When ordered Hf0.8Zr0.2C (R-3m) is calculated with PET-OMAD-S (machine-learned potential), the E_form is -0.99 eV atom⁻¹.
When body-centered cubic Ni is calculated with GGA-PBEsol, the V/N is 10.5 Å³ per atom. In the lab, Ni (Fm-3m) shows a volume of 10.94 Å³/atom (diffraction).
When Pb2HfTiO6 (P4mm) (at 10 GPa) is calculated with PW91, the calculated minimum direct energy gap is 1.878 eV.
When Hf2ZrTiN4 (Cmmm) is calculated with PET-OMAD-S (machine-learned potential), the V/N is 11.0 Å³ per atom.
When CdIn2GeO6 (P-6m2) (pressure: 2.5 GPa) is calculated with r2SCAN meta-GGA, the lattice constant a is 3.484 angstrom, the length of lattice vector c is 12.26 angstrom, the density is 6.582 g/cm³, the nearest-neighbor distance averaged over all atoms is 1.984 angstrom, the shortest Cd–neighbor distance in the first coordination shell is 2.011 angstrom and the longest Cd bond length in the first coordination shell is 2.011 angstrom.
We ran DFT-LDA on NbNiSi (F-43m) (-2.25% biaxial strain in the (111) plane) and found that its V/N is 14.1 Å³ per atom.
We ran PBE+D3(BJ) on W2S3Se (P3m1) (at 1.5 GPa) and found that its static dielectric constant κ is 12.6.
We ran RPBE+D3 on ordered In0.25Ga0.75Sb (Pmm2) and found that its calculated band gap is 0.00 eV. Experimentally, In0.25Ga0.75Sb (alloy, F-43m) has a band gap of 0.5 eV (polycrystal, 300 K, electrical and optical).
When SrNbSbS6 (P312) is calculated with DFT-LDA (remark: doubtful), the mean density of states in a window of roughly ±0.2 eV centred on E_F is 0.102 states/eV per atom.
When TiPt3S6Se2 (P3m1) (biaxial ε_∥ = +1.2%, (0001) plane) is calculated with GFN1-xTB (tight binding), the mean density of states in a window of roughly ±0.4 eV centred on E_F is 0.606 states/eV per atom, the strain energy is 1.368 meV atom⁻¹ and the direction-averaged in-plane stress σ_ip (positive for tension) is 1.165 GPa.
We ran r2SCAN meta-GGA on InCuO (Pma2) (pressure: 4 GPa) and found that its calculated band gap is 0.00 eV.
When an ultrathin sheet of Bi2InSb3S9 is calculated with HSE06@PBE (remark: doubtful), the conduction band minimum below the vacuum level is 4.65 eV.
We ran GGA-PBEsol on BaPbTi2O6 (P4/mmm) (at 10 GPa) and found that its volume change is -4.740 %.
When LaY4N5 (R-3m) (biaxial ε_∥ = +1%, (0001) plane) is calculated with PET-MAD-S 1.6 (machine-learned potential), the frequency of the lowest Γ-point optical mode (negative values denote imaginary frequencies) is 70.82 1/cm.
When HfSnSi2O8 (P2) is calculated with MACE-MPA-0+D3(BJ) (machine-learned potential), the E_form is -2.71 eV atom⁻¹.
When SrPbSn2O6 (Pmm2) is calculated with rSCAN (remark: doubtful: it includes the strain energy of another functional's geometry), the E_form is -2.08 eV atom⁻¹.
When Sr4Mn3F14 (P-62m) is calculated with PBE+U, the calculated gap between occupied and unoccupied bands at the sampled k-points (may overestimate the band gap, reported as 0 below 0.1 eV) is 3.95 eV.
We ran GFN1-xTB (tight binding) on Ga3P2As (P3m1) (keeping the In3P2As lattice) and found that its bulk modulus is 28 GPa.
When InP (P63mc) (on the lattice of InAs) is calculated with GGA-PBE (remark: doubtful), the modulus of rigidity (Hill average) is 26.90 GPa, the polycrystalline Young's modulus (Hill) is 63.29 GPa, the C11 is 71.33 GPa, the C12 is 17.47 GPa, the C13 is 8.74 GPa and the C33 is 80.71 GPa. When unstrained InP (F-43m) is measured, the shear modulus is 34 GPa and the Young's modulus is 86 GPa.
We ran MACE-MPA-0 (machine-learned potential) on L10 CoPd and found that its V/N is 13.4 Å³ per atom.
We ran GGA-PBE on Fe2NCl (P3m1) (keeping the Co2NCl lattice) and found that its net magnetic moment μ is 0.89 Bohr magnetons per atom.
We ran PBE+D3(BJ) on WMoSe2Te2 (P3m1) (sheared by +2.25% between the [11-20] and [0001] axes) and found that its directionally averaged hole effective mass (harmonic mean) is 1.047 mₑ, its strain energy is 0.936 meV atom⁻¹ and its shear component of the stress tensor is 0.604 GPa.
When MgZnO2 (P3m1) (at 5 GPa) is calculated with HSE06+D3(BJ)-ATM, the calculated band gap is 3.54 eV. Experiment gives Mg0.5Zn0.5O (alloy) a band gap of 4.5 eV (film, metastable solid solution).
When Y4PO4Cl (C2/m) is calculated with PBE0@PBE, the calculated minimum direct energy gap is 2.230 eV.